Simulation summary

* Hf3Se5Te (#8), isolated sheet, 2 layers: PBEsol (remark: doubtful) density of states within about 0.2 eV of the Fermi energy 0.081 states/eV per atom
* Pt2Si (Fmmm), Ni substituting for Pt, under +1.2% of biaxial strain in the (110) plane, 1 in 16: PBE density of states within about 0.4 eV of the Fermi energy 0.297 states/eV per atom
* C2NbSi (#186), (10-10) face, 8.2 Å film: LDA mean nearest-neighbour (NN) spacing 1.893 Å, separation of the film's two opposite outermost atomic planes 7.679 Å, smallest interatomic separation 1.791 Å
* Td-tungsten diselenide, Sb_{Se} center (site 4 of 4), 12.5% Sb: PBE+D3(BJ) unit cell dimension a 3.303 Å, lattice constant b 6.076 Å, c lattice constant 12.36 Å, average nearest-neighbor distance at the 3-coordinate dopant site 2.809 Å, per-atom volume change ΔV/V_0 0.657 %
* GaHf2 (#140), (101) face, 8.3 Å film: PBE density of states within about 0.2 eV of the Fermi energy 0.972 states/eV per atom
* Al9Ir2 (#14), (001) face, 13.1 Å film: PBE E_surf 1.65 J m⁻²
* C3GeSi3Sn (#156), Ga_{Ge} center, 1 in 4: LDA (remark: doubtful) density of states within about 0.4 eV of the Fermi energy 0.139 states/eV per atom
* BiS4Sb3Se2 (#6): PBE calculated VBM–CBM gap 0.19 eV
* AlZr3, (0001) slab, about 10 Å thick, with Nb for the outermost Zr: optB88-vdW work function φ 4.50 eV
* HfSe4V (#10): PBE density of states within about 0.2 eV of the Fermi energy 0.456 states/eV per atom, spin polarisation in the vicinity of the Fermi level 70.10 %, maximum local spin moment 1.191 μ_B
* NiPtRu2 (#8), (010) face, 8.0 Å film: PBEsol work function φ 4.81 eV
* BaFe2Se3 (Pnma), (001) surface, 4.5 Å film: PBEsol (remark: not the ground state) maximum local spin moment 3.056 μ_B
* SnGeS2 (Pmc21), sheet, 1 layer: LDA (remark: doubtful) ionisation energy 4.50 eV
* Cd2MgO3 (#8): PBE mass density 5.381 g/cm3, mean nearest-neighbour (NN) spacing 2.088 Å, unit cell dimension a 12.92 Å, lattice constant b 3.511 Å, c lattice constant 8.331 Å, β (conventional cell) 103.9 degrees
* Ga2InScSe6 (#164), neutral Ga_{Sc} center, 40-atom cell: r2SCAN density of states within about 0.4 eV of the Fermi energy 0.253 states/eV per atom
* In4PAs2Sb (Pmm2), neutral P-on-Sb antisite, 32-atom cell, from the pure elements: WC (remark: doubtful: it includes the strain energy of another functional's geometry) E_form -0.04 eV
* InN3Sc2 (#71), (001) face, 19.4 Å film: PBE conduction band minimum below the vacuum level 3.20 eV
* O6SnSr2Ti (#87), (100) face, 11.2 Å film: HSEsol calculated minimum direct band gap 4.195 eV
* Ga4LiY (#187): rSCAN density of states within about 0.4 eV of the Fermi energy 0.100 states/eV per atom
* Al4N3P (#156), Ge_{P} center, 1 in 4: PBEsol unit cell dimension a 3.228 Å, c lattice constant 11.05 Å, average nearest-neighbor distance at the 4-coordinate dopant site 2.377 Å, per-atom volume change ΔV/V_0 -0.122 %
* SSeW (#164), isolated sheet, 1 layer: PBE+D3(BJ) (remark: doubtful) ionisation energy 5.73 eV
* Al3AsGa2Sb4 (#8): PBEsol directional harmonic mean hole mass ⟨1/m_h*⟩⁻¹ 0.109 m₀, mixing energy relative to Ga5AsSb4 and Al5AsSb4 in the Cm structure 6.525 meV/atom
* HfNi2Sn2Zr (#160), (11-20) face, 4.2 Å film: PET-OMat-S (machine-learned potential) E_surf 1.63 J m⁻²
* BiGaTa2Se8 (P2), sheet, 1 layer: PBE+D3(BJ) calculated VBM–CBM gap 0.42 eV
* GeSe4Sn (#12), isolated sheet, 1 layer: PBE+D3 ionisation energy 5.71 eV
* C14 Cr2Hf: r2SCAN calculated VBM–CBM gap 0.00 eV
* CNb2P MAX phase, Ta_{Nb} center, 1 in 16: PBEsol ΔE_sub 0.10 eV
* SnBiSbTe4 (R3m), sheet, 1 layer: LDA conduction band minimum below the vacuum level 4.45 eV
* PdNi, (100) film, about 13 Å thick ({111} on the underlying cubic axes): PBE density of states within about 0.2 eV of the Fermi energy 1.539 states/eV per atom, spin polarisation in the vicinity of the Fermi level -77.98 %, maximum local spin moment 0.893 μ_B
* zinc-blende gallium(III) phosphide (#216), (110) face, 3.9 Å film: PBE ionisation energy 5.59 eV; vs expt.: ionisation energy = 5.95 eV ((110) face)
* titania(B) (#12), (001) face, 6.3 Å film: PBE ionisation energy 6.88 eV; vs expt.: TiO2 (P42/mnm): ionisation energy = 7.36 eV (single crystal, (001) face, photoelectron spectroscopy)
* FeNi (#51): r2SCAN formation energy -0.07 eV/atom